Calculated properties

Formula	Space group	System	Theory	Remark	Result	observed
SnSi5C6	P31m	-	PET-MAD-S 1.6 (machine-learned potential)	-	bulk modulus 198 GPa	-
AlBN$_{2}$	Pm	+1% strain applied along the [100] axis	rVV10	without LO-TO splitting	top optical phonon 1394 cm⁻¹	-
AgTeF$_{6}$	Fm-3m	+0.8% (111) biaxial strain	DFT (PBEsol)	-	density of states within about 0.2 eV of the Fermi level 0.162 states/eV per atom; energy relative to the unstrained cell 0.183 meV/atom; mean in-plane stress, positive in tension 0.188 GPa	-
tetragonal germania	-	-	HSE06 hybrid DFT	-	calculated band gap 3.82 eV	band gap = 4.68 eV (rutile, 10 K, optical absorption)